{"formula": "Ti₄Fe₃Pd₄Sn₄", "sg": "P4̄3m, #215", "xc": "r2SCAN meta-GGA", "remark": "the magnetic order is undecided", "magnetic moment [μB/atom]": 0.11}
{"formula": "Zr₅GaBi", "sg": "Pnma, #62", "xc": "r2SCAN meta-GGA", "magnetic moment [μB/atom]": 0.00}
{"formula": "Fe₂AlB₂", "sg": "P4/mbm, #127", "xc": "r2SCAN meta-GGA", "magnetic moment [μB/atom]": 0.60, "experimental value": "FeAl0.5B (alloy, Cmmm): saturation moment per atom 0.488 μB (5 K, SQUID saturation magnetization)"}
{"formula": "La₃V₄Fe₃", "sg": "P3̄m1, #164", "xc": "r2SCAN meta-GGA", "remark": "the magnetic order is undecided", "magnetic moment [μB/atom]": 0.00}
{"formula": "CrTeI", "sg": "P4₁2₁2, #92", "xc": "r2SCAN+rVV10", "magnetic moment [μB/atom]": 1.00}
{"formula": "Cu2FeAlO4", "sg": "R-3m", "xc": "r2SCANh", "magnetic moment [μB/atom]": 0.62}
{"formula": "ZnGaPO", "sg": "P2₁, #4", "xc": "r2SCAN+rVV10", "magnetic moment [μB/atom]": 0.00}
{"formula": "Zr₂Fe₁₇", "sg": "P6₃/mmc, #194", "xc": "r2SCAN meta-GGA", "magnetic moment [μB/atom]": 2.22}
{"formula": "Hf₂W₃Mo₂Zn", "sg": "P4/mmm, #123", "xc": "r2SCAN meta-GGA", "magnetic moment [μB/atom]": 0.00}
{"formula": "KNa2Sc2TiSe6", "sg": "C2/m", "xc": "r2SCAN meta-GGA", "remark": "the magnetic order is undecided", "magnetic moment [μB/atom]": 0.03}
{"formula": "yttrium nickelate", "sg": "P1, #1", "xc": "r2SCAN meta-GGA", "magnetic moment [μB/atom]": 0.07}
{"formula": "GdNbSiN₄", "sg": "C2/c, #15", "xc": "r2SCAN+rVV10", "magnetic moment [μB/atom]": 0.00}
{"formula": "CaFeAs₂", "sg": "P2₁/m, #11", "xc": "r2SCAN meta-GGA", "magnetic moment [μB/atom]": 0.00}
{"formula": "LaNi₂Au₃Sb₄", "sg": "Cm, #8", "xc": "r2SCAN+rVV10", "magnetic moment [μB/atom]": 0.00}
{"formula": "MnPt₂AsF₃", "sg": "P1̄, #2", "xc": "r2SCAN+rVV10", "remark": "the magnetic order is undecided", "magnetic moment [μB/atom]": 0.59}
{"formula": "Mo2Si2O7", "sg": "P21/c", "xc": "r2SCAN+U", "magnetic moment [μB/atom]": 0.00}